Simulation summary

InGa4YN6 in P3m1; PBE0@PBE; calculated largest spacing between adjacent energy levels near the Fermi level: 2.570 eV; calculated energy gap between occupied and unoccupied states: 2.570 eV
HfSiC2 in R3m, neutral Hf-on-Si antisite, under +2.25% of biaxial strain in the (0001) plane (on the ordered crystal's own axes), 28-atom cell; HSE06@PBE; calculated largest spacing between adjacent energy levels near the Fermi level: 1.757 eV; calculated energy gap between occupied and unoccupied states: 1.757 eV
trigonal Al3Ga3PAs5 in P3m1, Sn_{As} defect (site 5 of 5), dopant: Sn, 6.67%; HSE06; calculated largest spacing between adjacent energy levels near the Fermi level: 0.643 eV; calculated energy gap between occupied and unoccupied states: 0.000 eV
monoclinic SiC in Cm, Sb_{Si} defect (site 3 of 4), substitution level 1/16; WC; calculated largest spacing between adjacent energy levels near the Fermi level: 1.093 eV; calculated energy gap between occupied and unoccupied states: 0.157 eV [lab value: undoped SiC (4H, P63mc): band gap = 3.28 eV (300 K)]
orthorhombic ordered Mg0.5CdZn0.5SO in Amm2; PBE; calculated largest spacing between adjacent energy levels near the Fermi level: 1.094 eV; calculated energy gap between occupied and unoccupied states: 1.094 eV
orthorhombic Ti2Ba3O7 in Fmm2; r2SCAN0; calculated largest spacing between adjacent energy levels near the Fermi level: 4.770 eV; calculated energy gap between occupied and unoccupied states: 4.770 eV
hexagonal Ga2InN3 in P63mc, Ti_{In} defect, substitution level 1/6; RPBE; calculated largest spacing between adjacent energy levels near the Fermi level: 0.701 eV; calculated energy gap between occupied and unoccupied states: 0.000 eV
orthorhombic InSc6N7 in Immm, Va_{Sc} (q = 0) defect (site 3 of 3), 28-atom simulation cell; revPBE; calculated largest spacing between adjacent energy levels near the Fermi level: 1.000 eV; calculated energy gap between occupied and unoccupied states: 0.000 eV
W3S4Se2 in P3m1, neutral Se-on-S antisite (site 4 of 4), 36-atom cell; GFN1-xTB (tight binding); calculated largest spacing between adjacent energy levels near the Fermi level: 1.329 eV; calculated energy gap between occupied and unoccupied states: 1.329 eV
trigonal Al5GaN6 in P3m1, Si_{N} defect (site 5 of 6), substitution level 1/24; PBEsol; calculated largest spacing between adjacent energy levels near the Fermi level: 0.407 eV; calculated energy gap between occupied and unoccupied states: 0.000 eV
trigonal ordered Cd0.5Zn0.5S in P3m1; HSE06@PBE; calculated largest spacing between adjacent energy levels near the Fermi level: 2.391 eV; calculated energy gap between occupied and unoccupied states: 2.391 eV
rhombohedral ordered Mg0.5Zn0.5GeO3 in R3, Ga_{Zn} defect, substitution level 1/4; PBE; calculated largest spacing between adjacent energy levels near the Fermi level: 2.414 eV; calculated energy gap between occupied and unoccupied states: 0.000 eV
Si in P-1; vdW-DF-cx; calculated largest spacing between adjacent energy levels near the Fermi level: 0.220 eV; calculated energy gap between occupied and unoccupied states: 0.220 eV [lab value: Si (diamond cubic, Fd-3m): band gap = 1.1 eV]
monoclinic ordered AlSe0.75S0.25 in Cm, S_{i} (q = 0) defect, 32-atom simulation cell; PBE0@PBE; calculated largest spacing between adjacent energy levels near the Fermi level: 2.687 eV; calculated energy gap between occupied and unoccupied states: 2.687 eV
orthorhombic SrSi6N8 in Imm2; PBE0@PBE; calculated largest spacing between adjacent energy levels near the Fermi level: 5.160 eV; calculated energy gap between occupied and unoccupied states: 5.160 eV [lab value: band gap = 3.6 eV (powder, diffuse reflectance edge)]
Bi3SbS6, 2D form; r2SCAN+D4; calculated largest spacing between adjacent energy levels near the Fermi level: 1.379 eV; calculated energy gap between occupied and unoccupied states: 1.379 eV
trigonal ordered CdS0.5Se0.5 in P3m1, Va_{Se} (q = 0) defect, 36-atom simulation cell; HSE06; calculated largest spacing between adjacent energy levels near the Fermi level: 2.389 eV; calculated energy gap between occupied and unoccupied states: 2.389 eV
monoclinic Al6ZnSiN8 in Pm, Va_{N} (q = 0) defect (site 5 of 6), 32-atom simulation cell; PBE; calculated largest spacing between adjacent energy levels near the Fermi level: 2.133 eV; calculated energy gap between occupied and unoccupied states: 0.370 eV
trigonal AlGa2P2As in P3m1, Ge_{P} defect (next to 3 Al and 1 Ga), substitution level 1/8; HSE06; calculated largest spacing between adjacent energy levels near the Fermi level: 1.522 eV; calculated energy gap between occupied and unoccupied states: 0.000 eV
orthorhombic TlCl in Cmcm, at a (100) biaxial strain of -0.5%; PBEsol; calculated largest spacing between adjacent energy levels near the Fermi level: 2.117 eV; calculated energy gap between occupied and unoccupied states: 2.117 eV [lab value: unstrained TlCl (CsCl structure, Pm-3m): band gap = 3.25 eV (4.2 K, indirect, X6+ to R6-)]
H4NF phase I; WC; calculated largest spacing between adjacent energy levels near the Fermi level: 6.597 eV; calculated energy gap between occupied and unoccupied states: 6.597 eV
Pb2SnBr2I4 in P3m1, neutral Pb vacancy (next to 3 Br and 3 I), 36-atom cell; LDA; calculated largest spacing between adjacent energy levels near the Fermi level: 1.870 eV; calculated energy gap between occupied and unoccupied states: 0.000 eV
SiGe in P63mc; r2SCAN; calculated largest spacing between adjacent energy levels near the Fermi level: 0.567 eV; calculated energy gap between occupied and unoccupied states: 0.567 eV [lab value: Si0.5Ge0.5 (alloy, amorphous): optical gap = 1.43 eV (film, hydrogenated a-Si,Ge:H, about 50 at.% Ge, magnetron sputtered, Tauc plot)]
P, Sb_{P} defect in a sheet, 6.25% Sb-doped, at an in-plane biaxial strain of +0.8%; HSE06; calculated largest spacing between adjacent energy levels near the Fermi level: 1.562 eV; calculated energy gap between occupied and unoccupied states: 1.562 eV
orthorhombic AlSc2N3 in Immm, Hg_{Al} defect, in-plane biaxial strain of -1.5%, (001) orientation (pseudocubic {110}), 1-in-5 substitution; mBJ (remark: doubtful); calculated largest spacing between adjacent energy levels near the Fermi level: 0.678 eV
hexagonal BiTeCl in P63mc, (0001) biaxial strain ε∥ = +4.5%, ordered-cell indexing; LDA (VWN); calculated largest spacing between adjacent energy levels near the Fermi level: 0.817 eV; calculated energy gap between occupied and unoccupied states: 0.817 eV [lab value: unstrained BiTeCl (polar hexagonal layered, P63mc): band gap = 0.7 eV (optical spectroscopy)]
ZrSnS3Se in P3m1, neutral S interstitial, 24-atom cell; r2SCAN+D3(BJ); calculated largest spacing between adjacent energy levels near the Fermi level: 0.906 eV; calculated energy gap between occupied and unoccupied states: 0.906 eV
rhombohedral Zn3TeO6 in R3; r2SCAN; calculated largest spacing between adjacent energy levels near the Fermi level: 2.002 eV; calculated energy gap between occupied and unoccupied states: 2.002 eV
YIn2GaN4 in Cm, neutral Ga vacancy, 32-atom cell; HSEsol (remark: doubtful); calculated largest spacing between adjacent energy levels near the Fermi level: 1.044 eV
monoclinic ordered GeS0.5Se0.25Te0.25 in Pm; rVV10; calculated largest spacing between adjacent energy levels near the Fermi level: 0.744 eV; calculated energy gap between occupied and unoccupied states: 0.744 eV
monoclinic CdSbS2Br in C2/m; HSE06; calculated largest spacing between adjacent energy levels near the Fermi level: 2.278 eV; calculated energy gap between occupied and unoccupied states: 2.278 eV
tetragonal ordered Hf0.25Zr0.5Ti0.25O2 in P-42m, Va_{O} (q = 0) defect (4-fold site), 24-atom simulation cell; PBE; calculated largest spacing between adjacent energy levels near the Fermi level: 2.367 eV; calculated energy gap between occupied and unoccupied states: 0.789 eV